Calculated properties

Q: What does MS2 give for PTeSe3 [P21/m] (at 6 GPa) (remark: doubtful)?
A: The density of states within about 0.2 eV of the Fermi energy is 0.377 states/eV per atom.

Task: estimate the rVV10 result for C6H12N2Te4 [P-1].
Answer: arithmetic mean of the Voigt and Reuss shear moduli 7.83 GPa, Hill Young's modulus E_H 20.80 GPa, median energy of optical excitations 2.751 eV, polycrystalline Poisson's ratio ν (Hill average) 0.328 and harmonic mean of the directional hole effective masses 0.893 m_0

Task: estimate the r²SCAN result for Mg4PdPt2 [R-3m].
Answer: crystal density 8.065 g/cm³, mean NN distance 2.676 Å, a-axis length 4.452 Å, lattice parameter c 21.37 Å and avg. NN distance at the Pt site (11 neighbors) 2.813 Å

Task: estimate the PBEsol+DMFT result for Li3NbS2Se2 [Cmm2] (-0.8% biaxial strain in the (100) plane).
Answer: maximum PM-phase persistent d-shell moment 0.055 Bohr magnetons and maximum equal-time d-shell moment 1.662 Bohr magnetons

Q: What does QSGW give for SrLa2SnO6 [R3]?
A: The calculated min. direct gap is 6.680 eV.

In experiments on unstrained AuSn (P63/mmc), the volume is 22.35 Å³/atom (diffraction).
Q: What does AM05 give for δ-AuSn (-1.5% uniaxial strain along [0001])?
A: The atomic volume is 22.6 Å^3/atom.

Q: What does PBEsol give for TeSe3O [P1] (+4.5% uniaxial strain along [010], other dimensions held)?
A: The mean NN distance is 2.239 Å, the minimum distance from O to its nearest neighbors is 1.974 Å and the maximum first-shell bond length around oxygen is 2.168 Å.

Q: What does r²SCAN give for NbV2C [Cmcm]?
A: The refractive index at 589 nm is 3.996, the refractive index at 193 nm is 1.627 and the optical constant k at λ = 193 nm is 2.582.

Q: What does EAM (force field) give for TaAg5 [P4/mmm]?
A: The atomic volume is 17.3 Å^3/atom.

Task: estimate the PBEsol+DMFT result for AgMn2GaSe4 [I-42m] (remark: not the ground state).
Answer: maximum PM-phase persistent d-shell moment 4.805 Bohr magnetons and maximum equal-time d-shell moment 4.826 Bohr magnetons

Task: estimate the PET-OMAD-S+D3(BJ) (machine-learned potential) result for BeZn3TeS3 [Amm2].
Answer: formation energy -0.74 eV per atom

Q: What does PBEsol give for YZrSbO6 [P312]?
A: The effective mass of electrons is 0.50 m_0.

Q: What does PBEsol give for Sr3V2O8 [R-3m]?
A: The effective mass of electrons is 1.99 m_0.

Measurements on RhAsS (phase not stated) find a band gap of 1.2 eV.
Q: What does GW (G0W0 from HSE06) give for RhAsS [Pmn21]?
A: The calculated E_gap is 1.14 eV.

Task: estimate the PBEsol result for Sr2SnF8 [C2/m].
Answer: effective mass of electrons 0.74 m_0

Task: estimate the PET-OMat-S (machine-learned potential) result for TaMnNi2 [P4/mmm].
Answer: formation energy -0.23 eV per atom